Formula; Symmetry; Method; K [GPa]; lab value
mullite-type Bi2Ga4O9; -; DFT-r2SCAN; 103; bulk modulus = 102 GPa (synchrotron powder XRD in diamond anvil cell)
CaLaGa3O7; Cmm2, orthorhombic; DFT-r2SCAN; 108; -
Ca2ZnGe2O7; P-421m, tetragonal; DFT-r2SCAN; 89; -